Computed values

With r2SCAN+rVV10, we obtain for a (001)-oriented Ti3Pt2Pb2 surface (I4/mmm, tetragonal) a surface energy of 0.4 J/m².
Experiment gives K2SiF6 (Fm-3m) a volume of 14.99 Å³/atom (diffraction). With r²SCAN, we obtain for hieratite (potassium fluorosilicate) a volume of 14 Å³ per atom.
Calculations on Sc2Hf (C2/m, monoclinic) with r²SCAN yield a volume of 24 Å³ per atom.
Calculations on Si, doped with 10^19.8 cm⁻³ Ga, grown at 950 °C with VASP (PBEsol with hybrid band edges) yield a log10 of the holes per cm³ of 19.80, an acceptor level of 0.0431 eV, a log10 of the compensating charge per cm³ of 15.82 and a supersaturation of 0.105 eV.
With HISS, we obtain for K2PdP2 (Cmcm, orthorhombic) a calculated band gap by HISS of 1.96 eV and a calculated excess of the least direct gap over the band gap by HISS of 0.25 eV.
With r²SCAN, we obtain for ordered TcAlGe0.5Si0.5 (P4mm, tetragonal) a formation energy of -0.6 eV per atom.
Calculations on CaCeBi2O6 (C2/m) with r²SCAN yield a magnetic moment of 0.0 μB per atom.
Experimentally, Ir2Ga9 (Pc) has a volume of 16.48 Å³/atom (diffraction). Calculations on Ir2Ga9 (Pc, monoclinic) with r²SCAN yield a volume of 16 Å³ per atom.